DFT results

Q: What does DFT (PBE) give for stannous telluride [R-3m, rhombohedral] (on the lattice of GeTe)?
A: The lowest zone-center optical phonon frequency (negative if imaginary) is 80.54 1/cm.

Task: estimate the DFT (PBE) result for NaCa4AsO3 [P-6m2, hexagonal].
Answer: atomic volume 24 Å3/atom

Task: estimate the rev-vdW-DF2 result for Ti4VN5 [Immm] (remark: doubtful: it includes the strain energy of another functional's geometry).
Answer: enthalpy of formation -1.8 eV per atom

Q: What does GW (G0W0@PBE) give for InGaPAs [P3m1, trigonal]?
A: The computed bandgap is 0.6 eV.

Q: What does r²SCAN+D3(BJ) give for cadmium metastannate [R32, rhombohedral]?
A: The electron effective mass m* is 0.19 m_0.

Q: What does DFT (PBE) give for tetragonal lanthanum orthoniobate (+1.5% biaxial strain in the (001) plane, other dimensions held) (remark: without LO-TO splitting)?
A: The highest-frequency Γ mode without LO–TO splitting is 772 1/cm.
When LaNbO4 (C2/c) is measured, the highest zone-centre phonon is 803 cm⁻¹ (at room temperature, by Raman spectroscopy, on a polycrystal).

Q: What does PET-OMAD-S (machine-learned potential) give for ZrTiPd2Si4 [Pm, monoclinic]?
A: The bulk elastic modulus is 140 GPa.

Task: estimate the GW (G0W0@PBE) result for SnSi5C6 [P31m, trigonal].
Answer: computed bandgap 3.2 eV

Q: What does DFT (PBE) give for NaBiTe2 [I41/amd] (remark: doubtful)?
A: The hole effective mass m_h* harmonically averaged over directions is 0.707 m_0.

Q: What does HSE06@PBE give for a free-standing 2D crystal of SnCdBi4Te8?
A: The computed smallest direct gap is 0.737 eV.

Task: estimate the DFT (PBE) result for VTaSi2 [R-3m, rhombohedral].
Answer: enthalpy of formation 0.0 eV per atom

Q: What does PET-OMat-S (machine-learned potential) give for TaLiS2 [P63/mmc, hexagonal]?
A: The atomic volume is 19 Å3/atom.

Q: What does PW91 give for Mg3Zn5O8 [Pm, monoclinic] (-2% uniaxial strain along [001])?
A: The hole effective mass m_h* harmonically averaged over directions is 0.752 m_0.

Task: estimate the DFT (PBEsol) result for AgCu7O4 [P2/m, monoclinic].
Answer: computed smallest direct gap 0.546 eV

Q: What does DFT (PBE) give for LiRh3 [Imm2] (+1.6% biaxial strain in the (100) plane)?
A: The lattice constant a is 2.655 Å, the lattice parameter b is 8.790 Å, the cell parameter along the c axis is 4.755 Å, the density is 9.447 g/cc, the average nearest-neighbour interatomic distance is 2.624 Å and the min. Rh–1NN distance is 2.613 Å.

Task: estimate the DFT (PBEsol) result for RuNiSi2 [P4/mmm, tetragonal] (at 6 GPa).
Answer: D(E) averaged from about 0.2 eV below to about 0.2 eV above E_F 0.317 states/eV per atom and mean Fermi velocity ⟨v_F⟩ 4.963 10⁵ m/s

Task: estimate the DFT (PBE) result for MnVP2 [P-3m1, trigonal].
Answer: atomic volume 13 Å3/atom

Task: estimate the SevenNet-0 (machine-learned potential) result for HfVN2 [Pmmm, orthorhombic].
Answer: G_VRH 57.32 GPa, Young's modulus (Voigt–Reuss–Hill average) 161.2 GPa, Poisson's ratio (Hill) 0.406, polycrystalline longitudinal sound velocity 5.979 km/s, polycrystalline shear wave velocity 2.375 km/s and Debye temperature from elastic wave velocities 365.6 K

Q: What does DFT (PBE) give for InBTeF4 [F-43m]?
A: The enthalpy of formation is -1.9 eV per atom.

Task: estimate the DFT (PBEsol) result for LaPd2Ge2 [I4/mmm] (+2% uniaxial strain along [100]).
Answer: D(E) averaged from about 0.2 eV below to about 0.2 eV above E_F 0.545 states/eV per atom, strain energy per atom 2.482 meV per atom and stress along the uniaxial loading direction (positive for tension) 2.308 GPa

Q: What does DFT-LDA give for rock salt lithium chloride?
A: The hole effective mass m_h* harmonically averaged over directions is 1.215 m_0.

Q: What does SCAN give for In4Al2B2Sb3As5 [C2, monoclinic] (remark: doubtful: it includes the strain energy of another functional's geometry)?
A: The relative energy vs. Amm2 ordering is -3.468 meV per atom.

Task: estimate the DFT-LDA result for ScB7P8 [Pmm2] (remark: doubtful: it includes the strain energy of another functional's geometry).
Answer: enthalpy of formation 0.1 eV per atom

Task: estimate the DFT (PBE) result for Sm3Co4Sn2As2 [Immm, orthorhombic].
Answer: lattice constant a 4.335 Å, lattice parameter b 6.843 Å and cell parameter along the c axis 14.01 Å

Q: What does PET-OMat-S (machine-learned potential) give for GeSi5 [Imm2, orthorhombic] (at 4 GPa)?
A: The lowest zone-center optical phonon frequency (negative if imaginary) is 115.7 1/cm.

Task: estimate the PET-MAD-S 1.6 (machine-learned potential) result for HfZr2NbO8 [P-4m2, tetragonal] (at 4 GPa).
Answer: atomic volume 11 Å3/atom

Q: What does DFT (PBE) give for Na2AuInP2 [P-4m2, tetragonal] (on the lattice of Na2AgInP2)?
A: The average nearest-neighbour interatomic distance is 2.796 Å and the average of the 12 shortest interatomic distances from the Au site is 3.018 Å.

Task: estimate the MACE-MPA-0 (machine-learned potential) result for BeAl [P-6m2].
Answer: enthalpy of formation 0.3 eV per atom

Task: estimate the MACE-MPA-0 (machine-learned potential) result for MoPdGe [P-62m, hexagonal] (remark: doubtful: it relaxed to a cell whose proportions differ from the given one's by over 8%).
Answer: bulk elastic modulus 200 GPa

Task: estimate the AM05 result for Ca3BiVO7 [I4mm, tetragonal].
Answer: D(E) averaged from about 0.4 eV below to about 0.4 eV above E_F 0.258 states/eV per atom, spin polarization around the Fermi energy 50.95 % and maximum local spin moment 0.474 μB

Task: estimate the PW91 result for body-centered cubic nickel.
Answer: net spin moment 0.6 μB/atom
In the lab, Ni (bcc, Im-3m) shows a saturation moment per atom of 0.52 μB (film, grown on GaAs(100), thickness up to 3.5 nm).

Q: What does PET-MAD-S 1.6 (machine-learned potential) give for SiGe7 [Amm2, orthorhombic] (+2% uniaxial strain along [010], other dimensions held)?
A: The lowest zone-center optical phonon frequency (negative if imaginary) is 61.85 1/cm.